titanium monohydride (No. 216) was studied in r²SCAN, where its magnetization M equals 0.00 Bohr magnetons per atom.

Within r2SCAN+rVV10, Ca4SbAsO (P4/nmm) is found to have a magnetization M of 0.00 Bohr magnetons per atom.

Within r2SCAN+U, GeV<sub>2</sub>O<sub>4</sub> (No. 227) is found to have an E<sub>f</sub> of -2.13 eV atom⁻¹.

Within r2SCAN+U, CoSrO<sub>2</sub>F (No. 47) is found to have a calculated band gap E<sub>g</sub> of 0.00 eV.

Within PBE, Sm<sub>2</sub>Li<sub>2</sub>CS<sub>2</sub> (No. 166) (remark: 4f moments left out) is found to have a magnetization M of 0.00 Bohr magnetons per atom.

Within r2SCAN+rVV10, LiAuS (Fddd) is found to have a calculated density of 7.01 g/cm³, an energy above the convex hull of competing phases of -3 meV atom⁻¹ and an E<sub>coh</sub> of 3.63 eV atom⁻¹.

YB (No. 63) was studied in r²SCAN, where its volume equals 18.5 Å3/atom.

Within r²SCAN, Gd2MgAu2 (P4/mbm) is found to have a calculated density of 10.03 g/cm³, an energy above the convex hull of competing phases of 17 meV atom⁻¹, an E<sub>coh</sub> of 4.07 eV atom⁻¹ and an electronic DOS g(E<sub>F</sub>) of 0.74 per eV per atom.

Be2NbN3 (Cc) was studied in r²SCAN, where its magnetization M equals 0.00 Bohr magnetons per atom.

Within r²SCAN, AuGdBaSe<sub>3</sub> (No. 63) is found to have a volume of 27.3 Å3/atom. In experiments on it, the volume is 26.25 Å³/atom (diffraction).

Ba2Bi2Te2S3 (P-4m2) was studied in a learned potential, harmonic, on a structure that the potential relaxed and DFT didn't, where its MLIP-predicted lowest ω<sub>opt</sub>(Γ) (< 0 if imaginary) equals -57 cm^-1, its MLIP highest zone-center phonon frequency without the non-analytical correction equals 326 cm^-1, its minimum phonon frequency over cell-doubling q-points with a machine-learned interatomic potential (negative values denote imaginary frequencies) equals -57 cm^-1, its frequency of the most unstable phonon mode with a machine-learned interatomic potential (negative, or 0 if all modes are stable) equals -57 cm^-1 and its maximum phonon frequency (machine-learning potential) equals 328 cm^-1.

Within r2SCAN+U, FeTlRb<sub>2</sub>F<sub>6</sub> (No. 225) is found to have a maximum local moment m<sub>max</sub> of 4.07 μB, a spontaneous magnetization of 0.00 T and a lowest energy among non-FM spin configurations, referenced to FM of -5 meV per magnetic atom.

Co<sub>5</sub>Na<sub>3</sub>O<sub>10</sub> (No. 8) was studied in the learned potential PET-OMATPES, at its own relaxed structure and not DFT's, where its volume after relaxation with a machine learning potential equals 10.27 Å3/atom, its MLIP formation energy (MLIP-relaxed structures) equals -1.456 eV atom⁻¹ and its ML-potential decomposition energy (negative if stable, all structures relaxed with the same potential) equals 11 meV atom⁻¹.

BiInCs<sub>2</sub> (No. 76) was studied in r²SCAN, where its calculated density equals 4.97 g/cm³ and its E<sub>coh</sub> equals 1.93 eV atom⁻¹.

ordered Hf<sub>0.5</sub>Ti<sub>0.5</sub>NbRu<sub>2</sub> (No. 123) was studied in PBE, where its E<sub>f</sub> equals -0.45 eV atom⁻¹.

FeNiRbF<sub>6</sub> (No. 216) was studied in r²SCAN, where its conduction-band-edge exchange splitting ΔE<sub>ex</sub> equals 1.35 eV.